Computed values

Crystal  Space group  System  Method  Remark  Result  observed
Hg₂LiNa  Cmcm, orthorhombic  -  PBEsol  -  resistivity anisotropy ρ_max/ρ_min 2.30; phonon-limited resistivity along the most conductive direction at 300 K 18.07 micro-ohm cm; 300 K nanowire resistivity for a square cross section 8 nm on a side 27.1 micro-ohm cm; Drude relaxation time at 300 K 6.7 fs; Drude plasma frequency ωp from PBEsol 5.74 eV; phonon contribution to the electrical resistivity at 77 K (Ziman formula) 5.07 micro-ohm cm  -
MoWO₆  Pc, monoclinic  -  a learned potential, harmonic, on a structure that the potential relaxed and DFT didn't  -  MLIP-predicted lowest ω_opt(Γ) (< 0 if imaginary) 70 1/cm; highest Γ-point phonon frequency without LO-TO splitting (machine-learning potential) 1056 1/cm; lowest phonon frequency at cell-doubling wavevectors from a machine-learning potential (negative if imaginary) 47 1/cm; largest imaginary phonon frequency from a machine-learning potential (given as negative, 0 if none) 0 1/cm; maximum phonon frequency (machine-learning potential) 1057 1/cm; average vibrational frequency calculated with a machine-learned force field 414 1/cm  -
BiGeI  R-3m  -  rev-vdW-DF2  -  formation energy per atom -0.06 eV/atom  -
CaSrO₂  R3̄m, rhombohedral  -  the Bethe-Salpeter equation (on r2SCAN's bands)  -  S1 exciton binding energy (BSE) 0.542 eV; first bright exciton energy above S1 0.000 meV; total oscillator strength f_tot of the first bright exciton 0.87 per nm³; first bright exciton's oscillator strength in its most strongly absorbed polarisation 1.3 per nm³; singlet–triplet energy gap ΔEST 56.6 meV  -
Hg₂As₃F  C2/c, monoclinic  -  r2SCAN  -  high-frequency dielectric constant 10.84  -
rubidium graphite  P6/mmm, hexagonal  -  r2SCAN  -  formation energy per atom -0.05 eV/atom  RbC8 (Fddd): formation enthalpy = -47.8 kJ/mol
B3AsP2  R3m  -  r2SCAN  -  m*e along the lightest axis 0.257 m0; maximum directional electron effective mass 1.108 m0; electron density-of-states effective mass 2.398 m0; energy of the next band above the CBM at the same k-point, relative to the CBM 0.87 eV; effective hole mass mh* along the direction of smallest mass 0.32 m0; hole effective mass in the heaviest direction 0.624 m0  -
Mo3Re  Pm-3n  -  PBE  -  formation energy per atom 0.01 eV/atom  -
Sb₂TeCl  R3̄m, rhombohedral  -  r2SCAN+rVV10  -  formation energy per atom -0.39 eV/atom  -
marcasite-type osmium diantimonide  -  temperature: 300  Boltzmann equation in r2SCAN  -  κl,avg (300 K, phonon BTE, r2SCAN) 25.50 W m-1 K-1  -
tetragonal InTe  I4/mcm  -  r2SCAN+rVV10  only rough, in a semimetal  ωp,mid/ωp,max (principal values) 1  -
Cu₂Y  P6/mmm, hexagonal  -  r2SCAN  -  flat-surface solar absorptance 28 %; localized surface plasmon resonance quality factor −ε1/ε2 at 555 nm 1.76; reflectivity at 555 nm 74 %; light transmittance τv of a layer of thickness 10 nm under daylight illumination 50 %; reflectivity difference ΔR between polarisations at λ = 555 nm 11 points; ωp,mid/ωp,max (principal values) 1  -
VO₄Cl  P2₁, monoclinic  -  r2SCAN+rVV10  -  formation energy per atom -1.34 eV/atom  -
Ir₃Se₈  R3̄, rhombohedral  -  r2SCAN  -  formation energy per atom -0.35 eV/atom  -
LuGaGe  Cmcm  element: Ge  PBEsol, harmonic  -  PBEsol frequency of the lowest zone-center optical mode (imaginary given as negative) 56 1/cm; PBEsol wavenumber of the highest mode at q = 0 with no LO-TO correction 201 1/cm; PBEsol-calculated frequency of the lowest-lying cell-doubling phonon (negative for an unstable mode) 48 1/cm; PBEsol frequency of the most unstable phonon mode (negative, or 0 if no mode is unstable) 0 1/cm; upper edge of the PBEsol phonon spectrum 203 1/cm; average phonon frequency (PBEsol) 127 1/cm  -
CuMg  Pm3̄m, cubic  spin-restricted  r2SCAN  -  formation energy per atom -0.06 eV/atom  -
TeO2  P21/c  -  r2SCAN  -  high-frequency dielectric constant 4.79  TeO2 (alpha, tetragonal paratellurite, P41212): electronic permittivity = 5.38 (single crystal, along c, 300 K, FT-IR reflectance)
Be₇GeN₆  R3̄m, rhombohedral  -  r2SCAN  -  average volume per atom 7.7 A^3/atom  -
Sn2BrF3  P-3m1  -  r2SCAN+rVV10  -  calculated density 4.88 g/cm^3; cohesive energy 3.88 eV/atom  -
ZnCs₄Ge₃Cl₁₂  Cm, monoclinic  -  r2SCAN+rVV10  -  average volume per atom 30.0 A^3/atom  -
valentinite (antimony trioxide)  -  -  r2SCAN+rVV10  -  compression modulus 33 GPa  bulk modulus = 40 GPa (orthorhombic beta (valentinite), powder, 300 K, synchrotron XRD in diamond anvil cell)
BSeBr  Pnma  gap: HSE06, wavelength: 589, thickness: 500  r2SCAN with independent particles and HSE06's gap, at 589 nm  -  index of refraction at 589 nm 2.16; Δn at 589 nm 0.764  -
TiP-type zirconium monoarsenide  -  -  r2SCAN+rVV10, for the best-conducting or the mean polarisation  -  lowest plasmon energy ħω_p (highest-conductivity or averaged polarization) 18.78 eV  -
NaBiTe2O8  C2  -  PBEsol  -  calculated density 6.36 g/cm^3  -
ReLu₄Te₂  P4/mmm, tetragonal  -  r2SCAN+rVV10  -  spin polarization P of the electric current (P < 0 for minority spin) 0.0 %; RMS Fermi velocity vF,rms 3.36 10⁵ m/s; minimum directional plasma frequency 2.82 eV; resistivity–MFP product 21.5 10⁻¹⁶ Ω m²; (ρλ)_min (best transport axis) 18.6 10⁻¹⁶ Ω m²; ρλ figure of merit along the least favorable axis 23.3 10⁻¹⁶ Ω m²  -
lithium peroxide  Pmmn, orthorhombic  -  r2SCAN  -  low-frequency dielectric constant 8.7  -
Nb₂InCS₂  P3̄m1, trigonal  -  optB86b-vdW  -  average volume per atom 17.7 A^3/atom  -
Pd₂LaSiP  I4mm, tetragonal  -  r2SCAN  -  resistivity ρ at 300 K 23.1 micro-ohm cm  -
GaSrH₅  Pnma, orthorhombic  -  HSE06  -  calculated smallest direct gap 4.75 eV  -
CdTiO3  Pnma  -  r2SCAN+U  -  calculated density 6.28 g/cm^3; energy relative to the most stable decomposition products 27 meV per atom  density = 6.33 g/cm³ (perovskite type, X-ray cell volume)
In₂Tl₂Te₃  R3̄m, rhombohedral  -  r2SCAN+rVV10  -  average volume per atom 35.8 A^3/atom  -
BiLiCl₄  P1̄, triclinic  -  r2SCAN+rVV10  without LO-TO splitting  top zone-centre optical mode 286 1/cm  -